Computed values

* SrAu4Sn (space group F-43m, No. 216), lattice fixed to that of CaAu4Sn: HSE theoretical band gap 0.00 eV
* Co2Cu5Al (space group R-3m, No. 166), -1.5% strain applied along the [0001] axis: MACE-MPA-0 (machine-learned potential) energy relative to the unstrained cell 1.780 meV/atom, uniaxial stress, positive in tension -3.156 GPa
* MgScInSiO6 (space group R3, No. 146): AM05 mean electron effective mass 0.42 electron masses
* TiTa2S2Se4 (space group P3m1, No. 156): r²SCAN+D3(BJ) density of states within about 0.2 eV of the Fermi level 0.693 states/eV per atom
* Lu2Si2Se7 (space group C2/m, No. 12): r²SCAN theoretical band gap 0.88 eV
* TiNiCo2 (space group P4/mmm, No. 123), pressure: 2.5 GPa: PBEsol+DMFT largest lasting moment of a d shell in the paramagnet 0.344 μB, largest instantaneous moment of a d shell 1.615 μB, mass enhancement of the quasiparticles 1.614
* AuCu2Ag (space group P4/mmm, No. 123): DFT-LDA formation energy 0.00 eV per atom
* Ce3ZnN (space group P4/mmm), on the lattice of La3ZnN: HSE largest spin moment on one atom 0.983 μB
* Heusler TiCo2Al: HSE (remark: doubtful) density of states within about 0.2 eV of the Fermi level 0.219 states/eV per atom, spin polarisation near the Fermi level 78.46 %, largest spin moment on one atom 1.166 μB [experiment: ordered moment 0.35 μB (for Co)]
* wurtzite ZnSe (space group P63mc), -3% uniaxial strain along [11-20]: HSE theoretical smallest direct gap 2.269 eV, hole mass (harmonic mean over directions) 0.349 m_e, energy relative to the unstrained cell 5.339 meV/atom, uniaxial stress, positive in tension -2.474 GPa [experiment: unstrained ZnSe (wurtzite, P63mc): band gap 2.8 eV; unstrained ZnSe (zincblende, F-43m): hole mass 0.6 m_e (300 K)]
* Ni4InSn2Sb (space group Pmm2, No. 25): GGA-PBEsol theoretical band gap 0.00 eV
* Mo4Co3Ni3 (space group P3m1, No. 156): GGA-PBEsol volume 12.6 Å³ per atom